Computed values

With r²SCAN, we obtain for AuFe3 in Pm-3m a crystallographic density Dx of 11.21 g/cc, an energy above the lowest-energy combination of other phases of 96 meV/atom, an E_coh of 4.26 eV/atom and an electronic DOS g(EF) of 1.04 per eV per atom. With r²SCAN, we obtain for Rh4CoSi2 in R-3m an enthalpy of formation of -0.59 eV/atom. With r²SCAN, we obtain for the (20-21) facet of Ni5Ca in P6/mmm a specific surface energy of 1.80 J m-2. With r²SCAN, we obtain for Mg2CaN2 in P-3m1 a compression modulus of 111 GPa. With HSE06, we obtain for ZnCu2SiSe4 in Pmn21 a calculated minimum direct band gap of 1.68 eV, a crystallographic density Dx of 5.17 g/cc and an energy above the lowest-energy combination of other phases of -15 meV/atom. Experiment gives it a smallest direct gap of 2.35 eV (wurtz-stannite, 300 K) and a density of 5.25 g/cm³ (orthorhombic wurtz-stannite, calculated from X-ray cell). With HSE06, we obtain for V4SrO8 in C2/m (remark: the magnetic order is undecided) a total magnetic moment per atom of 0.46 μ_B/atom. Calculations on Sn2ZrO6 in P-31m with r²SCAN yield a compression modulus of 202 GPa. With r²SCAN+rVV10, we obtain for Bi7Nd3 in Immm an enthalpy of formation of -0.71 eV/atom. With r²SCAN, we obtain for ZrAl3-type InPd3 in I4/mmm an average volume per atom of 16.0 A^3/atom. With r²SCAN, we obtain for Heusler AlTiFe2 a total magnetic moment per atom of 0.29 μ_B/atom. As measured, AlTiFe2 (phase not stated) has a saturation moment per atom of 0.0275 μB (4.2 K). Calculations on TiTaAlC in P-3m1 with r²SCAN yield an average volume per atom of 14.1 A^3/atom. With HSE06, we obtain for SbF3 in Ama2 a calculated electronic band gap of 5.87 eV. Measurements on SbF3 (Ama2) find an optical gap of 4.3 eV (UV-vis-NIR absorption edge). Calculations on Al2Ru3Si in Cmmm with PBEsol+DMFT at 600 K with a fixed double counting, paramagnetic yield a charge gap of the paramagnetic DMFT solution of 0.0 eV, a m*/m_band (DMFT) of 1.15, a DMFT-calculated electronic heat capacity coefficient per f.u. of 9.2 mJ/(mol K²), an instantaneous local moment (DFT+DMFT) of 1.402 μ_B and a long-time local moment from DMFT of 0.10 μ_B. Calculations on RbIO4 in I41/a with r²SCAN yield an average volume per atom of 19.1 A^3/atom. In the lab, it shows a volume of 19.04 Å³/atom (diffraction). With a fit to the RPA's screening (on r²SCAN's bands), we obtain for InGeSe in R-3m a screening parameter μ of 1.16 Å⁻¹. With r²SCAN+rVV10, we obtain for the (100) facet of CdHg2TeSe2 in Cmc21 a specific surface energy of 0.26 J m-2. Calculations on BaSb2O6 in P-31m with diffusion Monte Carlo on cohesion (with LDA's fixed nodes) yield an atomisation energy per atom calculated with diffusion QMC of 4.79 eV/atom. With r²SCAN, we obtain for G-phase Al16Co7Zr6 a total magnetic moment per atom of 0.25 μ_B/atom. Calculations on Zr3Sc4O12 in P-1 with diffusion Monte Carlo on cohesion (with LDA's fixed nodes) yield an atomisation energy per atom calculated with diffusion QMC of 7.36 eV/atom. With r²SCAN+U, we obtain for FeBaTeO6 in P312 an enthalpy of formation of -1.82 eV/atom. Calculations on Fe3Ni4Al in I4/mmm with r²SCAN yield a largest atom-resolved magnetic moment of 3.02 μ_B, a magnetisation μ0M of 1.41 T, a Fermi-level spin polarization magnitude of 36 % and an energy advantage of parallel spin alignment over the best alternative arrangement of 37 meV per magnetic atom. With r²SCAN, we obtain for La3Te4 in I-43d a modulus of rigidity (G) of 22 GPa and an E-modulus of 58 GPa. With r²SCAN+rVV10, we obtain for BiAu2Li in Cmcm an average volume per atom of 19.6 A^3/atom. With r²SCAN+DMFT at 600 K with a fixed double counting, we obtain for inverse Heusler CoFe2Si a DMFT magnetic-ion character of the band-edge states (lesser of the two edge values, 0 if there is no gap or a broad band defines it) of 0.00 %. Calculations on Pb2ZnBeAs4 in I-4 with r²SCAN yield a total magnetic moment per atom of 0.00 μ_B/atom. With r²SCAN, we obtain for NaCl-type PaN a crystallographic density Dx of 13.46 g/cc, an energy above the lowest-energy combination of other phases of -160 meV/atom, an E_coh of 7.37 eV/atom and an electronic DOS g(EF) of 0.55 per eV per atom. With r²SCAN, we obtain for CdAuAgLa2 in Cmmm a crystallographic density Dx of 8.55 g/cc, an energy above the lowest-energy combination of other phases of 16 meV/atom, an E_coh of 3.61 eV/atom and an electronic DOS g(EF) of 0.87 per eV per atom. With r²SCAN+U, we obtain for ordered Mg0.5Hg0.5O in R-3m a total magnetic moment per atom of 0.00 μ_B/atom. Calculations on Zn2SrAs2 in P-3m1 with r²SCAN yield a compression modulus of 62 GPa. With r²SCAN, we obtain for Ti6In2O in C2/m an enthalpy of formation of -0.84 eV/atom. With r²SCAN, we obtain for Li2GeVO5 in P4/nmm a calculated electronic band gap of 1.49 eV. With the RPA on formation and cohesion (on r²SCAN's orbitals), we obtain for CaGeTe2 in Pm a RPA cohesive energy of 3.37 eV/atom and a formation energy in the random phase approximation of -0.90 eV/atom.